Within r2SCAN meta-GGA, Y2CuSn6 (Cmmm, no. 65) is found to have a formation energy per atom of -0.42 eV per atom.

Within r2SCAN+rVV10, Mg(ClO4)2 (P21/c, no. 14) is found to have a formation energy per atom of -0.59 eV per atom. As measured, it has a formation enthalpy of -588.5 kJ/mol (298 K).

Na2ZnGeO4 (Pmn21, no. 31) was studied in r2SCAN meta-GGA, where its formation energy per atom equals -1.86 eV per atom.

Within r2SCAN meta-GGA, Sc5SiSe4 (I4/m, no. 87) is found to have a formation energy per atom of -1.67 eV per atom.

CaCu2O4 (I41/a, no. 88) was studied in r2SCAN+U+rVV10, where its formation energy per atom equals -1.49 eV per atom.

YBiO3 (R3c) was studied in HSE06 hybrid DFT, where its formation energy per atom equals -2.37 eV per atom.

Cu2MgIn2S5 (C2221, no. 20) was studied in vdW-DF-cx, where its formation energy per atom equals -0.69 eV per atom.

Within r2SCAN+rVV10, epsilon-Ti2N (P42/mnm) is found to have a formation energy per atom of -1.51 eV per atom. When it is measured, the formation enthalpy is -397.4 kJ/mol (handbook value quoted as experimental).

Within r2SCAN meta-GGA, Pt3Ge2 (Cmcm) is found to have a formation energy per atom of -0.43 eV per atom.

Within r2SCAN meta-GGA, ZrNb2O6 (P42/mnm, no. 136) is found to have a formation energy per atom of -3.02 eV per atom.

AcNiZn2 (Cmcm, no. 63) was studied in r2SCAN meta-GGA, where its formation energy per atom equals -0.34 eV per atom.

tetragonal spinel LiZnNbO4 (P4322, no. 95) was studied in r2SCANh, where its formation energy per atom equals -2.49 eV per atom.

Within r2SCAN+rVV10, calcium-ferrite-type CaCo2O4 is found to have a formation energy per atom of -1.98 eV per atom.

Within PBE0, Ba3BP3O12 (Ibca, no. 73) is found to have a formation energy per atom of -2.88 eV per atom.

Within r2SCAN meta-GGA, ThNi2B2 (I4/mmm, no. 139) is found to have a formation energy per atom of -0.42 eV per atom.

Y7Cu3Te12 (P1, no. 1) was studied in r2SCAN+rVV10, where its formation energy per atom equals -1.34 eV per atom.